Calculated properties

* MoWO6 (molybdenum tungsten oxide) (space group No. 2): DFT-HSE06 bulk modulus 46 GPa
* CdBeSSe (space group No. 31): DFT-PBEsol electron effective mass 0.21 electron masses
* AlB2N3 (space group No. 119), +0.5% biaxial strain parallel to (001): DFT-r2SCAN lattice constant a 2.726 Å, lattice constant c 11.86 Å, density 3.415 g/cm³, mean distance to the nearest neighbour 1.653 Å, shortest distance from B to its first shell of neighbours 1.617 Å, longest distance from B to its first shell of neighbours 1.624 Å
* Al2Te3 (aluminum telluride) (space group No. 44): DSH calculated band gap 1.97 eV; vs measured: Al2Te3 (hexagonal, P63mc): band gap 2.3 eV
* Y2Sc3In2N7 (yttrium scandium indium nitride) (space group No. 160), -1.5% biaxial strain parallel to (0001): PET-OMat-S (machine-learned potential) (remark: without LO-TO splitting) highest zone-center phonon 612 cm⁻¹
* Ti2PdPtGe2 (titanium palladium platinum germanide) (space group No. 115): r2SCAN0 energy of mixing from TiPtGe and TiPdGe in the F-43m structure 1.824 meV/atom
* Ti4CuAl3 (space group P3m1): EAM (force field) elastic constant C44 18.37 GPa, Poisson's ratio (Hill average) 0.356, longitudinal speed of sound in a polycrystal 5.268 km/s, transverse speed of sound in a polycrystal 2.493 km/s, elastic Debye temperature 325.4 K
* Fe-Ga-Zn compound Fe3GaZn2 (space group No. 191): DFT-HSE06 (remark: not the ground state) magnetic moment 0.00 μB per atom
* GaGe3C3N (space group Pm): B3PW91 calculated band gap 3.33 eV
* HfSeH2 (space group No. 160): mBJ (remark: doubtful) electron effective mass 0.37 electron masses
* Mg-Cu-Zn compound Mg6CuZn (space group No. 139): DFT-r2SCAN volume 19.4 Å³ per atom
* BaSrNb2O6 (barium strontium niobium oxide) (space group No. 225): RPA@r2SCAN formation energy -3.04 eV per atom
* RbBrF2 (space group No. 194): SevenNet-0 (machine-learned potential) volume 28.1 Å³ per atom
* YSc5AlN7 (space group R3m), -3% uniaxial strain along [1-100]: DFT-PBEsol volume 11.0 Å³ per atom
* InGaAlSb2As (space group No. 9): MACE-MPA-0 (machine-learned potential) formation energy -0.20 eV per atom
* Nb3N2 (niobium nitride) (space group No. 167): rSCAN volume 12.4 Å³ per atom
* SrLaZn2Sb2 (strontium lanthanum zinc antimonide) (space group No. 164): vdW-DF-cx formation energy -0.66 eV per atom
* Nb-Ru-Al compound NbRu3Al2 (space group No. 65): HSEsol volume 13.7 Å³ per atom
* Hf3Se (hafnium selenide) (space group No. 63): DFT-PBEsol density of states within about 0.2 eV of the Fermi level 0.593 states/eV per atom, shear modulus (Hill average) 53.25 GPa, Young's modulus (Hill average) 140.8 GPa, Poisson's ratio (Hill average) 0.322, longitudinal speed of sound in a polycrystal 3.932 km/s, transverse speed of sound in a polycrystal 2.015 km/s
* Cd3ZnSe4 (space group R3m): DD-RSH-CAM calculated smallest direct gap 2.095 eV
* Y2CuTe (yttrium copper telluride) (space group No. 160): DFT-PBEsol resistivity times mean free path, ρλ (mean over directions) 18.14 10⁻¹⁶ Ω m², resistivity times mean free path, ρλ (in the basal plane) 18.20 10⁻¹⁶ Ω m², resistivity times mean free path, ρλ (along c) 18.04 10⁻¹⁶ Ω m², Poisson's ratio (Hill average) 0.327, longitudinal speed of sound in a polycrystal 4.082 km/s, transverse speed of sound in a polycrystal 2.069 km/s
* Fr2KInH2F4 (space group No. 139): DFT-r2SCAN static dielectric constant 8.4
* Pd-Al compound Pd3Al2 (space group No. 139): PET-OMAD-S (machine-learned potential) elastic constant C44 76.95 GPa, Poisson's ratio (Hill average) 0.396
* WO3 (tungsten oxide) (space group No. 57): DFT-HSE06 calculated band gap 2.69 eV; vs measured: WO3 (phase not stated): band gap 2.7 eV (indirect, approximate)
* ZnO (zinc oxide) (space group No. 87): WC calculated smallest direct gap 1.119 eV; vs measured: ZnO (P63mc): band gap 3.4 eV (0 K)
* CaF2-type NiSi2, +2.4% biaxial strain parallel to (111): DFT-HSE06 density of states within about 0.2 eV of the Fermi level 0.252 states/eV per atom, mean Fermi velocity 7.566 10⁵ m/s, energy relative to the unstrained cell 13.50 meV/atom, mean in-plane stress, positive in tension 7.112 GPa
* Mg2Zn4Se3Te3 (space group No. 156): DFT-PBEsol bulk modulus 50 GPa
* CuGe4SSe4 (space group No. 160): DFT-PBEsol density 5.562 g/cm³, mean distance to the nearest neighbour 2.534 Å, lattice constant a 3.791 Å, lattice constant c 50.51 Å, mean distance from the Cu site to its 3 nearest neighbours 2.201 Å
* Cd3SnS2Te2 (space group No. 156), at 6 gigapascals: DFT-PBEsol volume 27.4 Å³ per atom
* InAl4N5 (indium aluminum nitride) (space group No. 44): DFT-PBEsol (remark: without LO-TO splitting) highest zone-center phonon 765 cm⁻¹
* HfZr4S3Se7 (space group No. 156), uniaxially strained by +3% along [11-20], zero transverse strain: r2SCAN+D3(BJ) lowest optical phonon at the zone centre (negative if imaginary) 12.34 cm⁻¹
* Ge3Si7 (space group No. 44), uniaxially strained by +1% along [010], zero transverse strain: SevenNet-l3i5 (machine-learned potential) (remark: without LO-TO splitting) highest zone-center phonon 439 cm⁻¹; vs measured: Ge3Si7 (alloy, Fd-3m): highest zone-centre phonon 499 cm⁻¹ (film, Raman)